Calculated properties

## Bi2 Mn1 Sr1 (No. 119), +2.25% axial strain along [110] at fixed cross-section
B3LYP results
remark: doubtful: the step to a band edge, which was taken from another method's bands, may not hold here
calculated minimum vertical band gap: 1.041 eV

## chalcopyrite zinc tin arsenide, under 6 GPa
r2SCANh results
calculated minimum vertical band gap: 1.055 eV
experimental value: ZnSnAs2 (I-42d) at ambient pressure: band gap = 0.7 eV (polycrystal, thermal gap from Arrhenius slope of high-temperature conductivity)

## Bi1 K1 O6 Ti2 (No. 121)
r²SCAN results
calculated minimum vertical band gap: 2.499 eV
experimental value: K0.5Bi0.5TiO3 (alloy, P4mm): optical gap = 3.01 eV (ceramic, direct, UV-visible)

## tetragonal palladium sulfide, under 12 GPa
HSE03 results
calculated minimum vertical band gap: 0.947 eV
experimental value: PdS (P42/m) at ambient pressure: optical gap = 1.6 eV (at an unstated temperature)

## As1 Ga6 P5 (No. 21)
revPBE+D3(BJ)+SOC results
calculated minimum vertical band gap: 1.557 eV

## SnGeS2 (P4mm)
HSE06@PBE results
calculated minimum vertical band gap: 0.770 eV

## HfTiO₄ (hafnium titanate) (No. 31), +2.25% shear deformation between [001] and [010]
DFT-LDA results
calculated minimum vertical band gap: 3.523 eV

## cubic perovskite calcium titanate
HSEsol results
calculated minimum vertical band gap: 3.806 eV
experimental value: CaTiO3 (orthorhombic perovskite, Pnma): smallest direct gap = 3.5 eV (Gamma-Gamma, approximate)

## cubic perovskite YAlO3 (Pm-3m)
GGA-PBEsol results
calculated minimum vertical band gap: 3.367 eV

## S2 Sc1 Tl1 (No. 194), +5.4% shear deformation between [0001] and [1-100]
HSE results
calculated minimum vertical band gap: 2.655 eV

## ZrO₂ (zirconia) (No. 137)
GW (G0W0 from LDA) results
calculated minimum vertical band gap: 5.930 eV
experimental value: ZrO2 (tetragonal, P42/nmc): smallest direct gap = 5.87 eV (film, nanostructure, 5 nm layers in Al2O3 nanolaminate, Al2O3 absorption subtracted, optical transmission and reflection)

## CdZnS2 (P-4m2)
HSEsol results
calculated minimum vertical band gap: 2.466 eV

## O6 Si2 Zr1 (No. 5), -1% strain applied along the [100] axis
HSE06@PBE results
calculated minimum vertical band gap: 7.094 eV

## Na1 Rb5 Se3 (No. 189)
PBE+D3 results
calculated minimum vertical band gap: 1.122 eV

## cubic barium titanate
GW (G0W0 from PBEsol) results
calculated minimum vertical band gap: 3.255 eV
experimental value: band gap = 3.41 eV (thermal gap from high-temperature equilibrium conductivity (above 600 C), conductivity minimum vs PO2)

## Mg1 O8 Sb2 Si1 (No. 38)
HSE06@PBE results
calculated minimum vertical band gap: 2.993 eV

## Al1 N2 Sc1 (No. 187), +3% shear deformation between [1-100] and [0001]
B3LYP results
calculated minimum vertical band gap: 3.626 eV

## Al2PAs (R3m), +2% biaxial strain in the (0001) plane
GW (G0W0 from PBE) results
calculated minimum vertical band gap: 2.684 eV

## O4 Si1 Sn1 (No. 65), constrained to the GeSiO₄ lattice
DFT-LDA results
calculated minimum vertical band gap: 4.264 eV

## magnesium metagermanate ilmenite, under 2.5 GPa
HSE06@PBE results
calculated minimum vertical band gap: 6.078 eV
experimental value: MgGeO3 (Pbca) at ambient pressure: optical gap = 5.68 eV (polycrystal, 295 K, diffuse reflectance)

## KAgCl₂ (potassium dichloroargentate) (No. 164)
HSE06@PBE results
calculated minimum vertical band gap: 4.242 eV

## rutile MgF2 (P42/mnm), -1.5% uniaxial strain along [100]
PBE+D3 results
calculated minimum vertical band gap: 6.974 eV
experimental value: unstrained MgF2 (P42/mnm): band gap = 12.0 eV

## Bi1 Sb3 Se2 Te4, sheet, uniaxial strain εxx = +0.5%, x ∥ shortest lattice vector
HSE06@PBE results
calculated minimum vertical band gap: 1.310 eV

## ilmenite cadmium metastannate, -1.5% (0001) biaxial strain
HSE06@PBE results
calculated minimum vertical band gap: 2.838 eV
experimental value: unstrained CdSnO3 (ilmenite, R-3): band gap = 3.07 eV

## Ag1 F1 O1 Sr1 (No. 129)
HSE06@PBE results
calculated minimum vertical band gap: 1.538 eV

## TiSn3S7Se (P3m1)
DFT-LDA results
remark: doubtful: the gap is so narrow that the bands may be crossed or inverted
calculated minimum vertical band gap: 0.140 eV

## Ge3 N8 Si3 (No. 6)
HSE06@PBE results
calculated minimum vertical band gap: 4.906 eV

## orthorhombic germanium monosulfide, -1.5% (100) biaxial strain
HSE06@PBE results
calculated minimum vertical band gap: 1.479 eV
experimental value: unstrained GeS (Pnma): smallest direct gap = 1.7 eV (single crystal, 20 K, photoreflectance)

## Al3 In1 O8 Zn2 (No. 166)
WC results
calculated minimum vertical band gap: 2.921 eV

## Ga1 In1 S1 Se1 (No. 156), +1.2% (0001) biaxial strain
HSE06@PBE results
calculated minimum vertical band gap: 0.933 eV

## Cl1 F1 O1 Pb2 (No. 67), +2.4% (001) biaxial strain
GGA-PBE results
calculated minimum vertical band gap: 2.866 eV

## Ge1 O4 Si1 (No. 65), +2% axial strain along [001] at fixed cross-section
GW (G0W0 from PBE) results
calculated minimum vertical band gap: 4.918 eV